Within r2SCAN+U ΔSCF, scaled to measurement, the calcium yttrium beryllium oxide CaY2BeO5 [Pna21] is found to have an estimated lowest 4f→5d absorption energy of Ce³⁺ of 2.88 eV.
Within HSE06, magnesium zirconate [R-3] is found to have a calculated Eg^dir of 6.24 eV.
Within r2SCAN+rVV10, the (01-12) surface of K2As [R-3m] is found to have a surface energy γ of 0.39 J m-2.
Within a hybrid's calculation of manganese's light (HSE06 ΔSCF on r2SCAN+U's structure, scaled to measurement), the magnesium indium tantalum oxide Mg2InTaO6 [R3] is found to have a Mn²⁺ emission energy of 1.834 eV.
The (130) face of hafnium copper oxide Hf3CuO [Cmcm] was studied in r2SCAN, where its surface energy γ equals 1.79 J m-2.
Er2TeSe2 [Immm] was studied in HSE06 (remark: 4f levels left out), where its calculated band gap equals 2.04 eV.
Within r2SCAN, ordered BeGe0.5Si0.5N2 [Pc] is found to have a shear modulus of 171 GPa and a tensile modulus of 409 GPa.
the barium zirconium oxide Ba2Zr7O16 [R-3] was studied in r2SCAN+rVV10, where its shear modulus equals 88 GPa and its tensile modulus equals 229 GPa.